First-principles data

crystal, symmetry, functional, average volume per atom [Å³/atom], measured
rock-salt TiN, Fm-3m, GGA-PBEsol, 9.3, volume = 9.51 Å³/atom (diffraction)
WTa, P4/nmm, GGA-PBE, 17.1, -